## Ta2WMoC4 in #38, under biaxial strain of -1.5% in the (010) plane
r2SCAN+SOC results
calculated VBM–CBM gap: 0.00 eV

## ordered NbS1.5Se0.5, two-dimensional crystal
PBEsol results
mean nearest-neighbour distance: 2.477 Å
geometric thickness (center to center of the outermost atoms): 3.278 Å
lattice parameter along the a axis: 3.332 Å
lattice parameter b: 5.772 Å
average distance from the Nb site to its 6 nearest neighbors: 2.492 Å

## RuSe2 in #58
PET-OMat-S (machine-learned potential) results
V/N: 18.7 Å3/atom
observed: RuSe2 (Pa-3): volume = 17.42 Å³/atom (diffraction)

## ReO3-type WO3, +1.6% biaxial (110) strain at constant perpendicular cell length
PBE+rVV10L results
elastic strain energy: 11.19 meV/atom
average in-plane stress (σxx + σyy)/2 (tensile > 0): 8.156 GPa

## Na2Hf2O5 in #123
AM05 results
calculated direct band gap: 2.541 eV

## HfPtS4 in #10, -1% axial strain in the [100] direction
MACE-MPA-0+D3(BJ) (machine-learned potential) results
V/N: 19.8 Å3/atom

## MgAl2ZrO6 in #155
LDA results
V/N: 9.2 Å3/atom

## rutile TiO2 in P42/mnm
LDA results
Hill shear modulus: 111.9 GPa
E_VRH: 291.6 GPa
elastic stiffness constant C11: 293.1 GPa
elastic stiffness constant C12: 222.9 GPa
elastic stiffness constant C13: 173.7 GPa
observed: shear modulus = 111.6 GPa (Hill average of measured elastic constants), Young's modulus = 282 GPa (rutile, polycrystal, 298 K), C11 = 273 GPa (rutile, single crystal, 293 K), C12 = 175 GPa (single crystal, 300 K), C13 = 149 GPa (rutile, single crystal, 293 K)

## L12 CoPd3
BLYP results
B0: 140 GPa

## ordered Ga0.25Al0.75N in #215, under biaxial strain of -1.6% in the (001) plane
PBEsol results
calculated VBM–CBM gap: 3.21 eV
observed: Ga0.25Al0.75N (alloy, wurtzite, P63mc): band gap = 5.25 eV (film, 300 K, deep-UV photoluminescence)

## B1 FeO, +2.25% shear deformation between [110] and [001]
PET-OMat-S (machine-learned potential) results
elastic strain energy: 0.758 meV/atom
shear stress component: 1.056 GPa

## CSi2O6 in #5
PBEsol results
B0: 82 GPa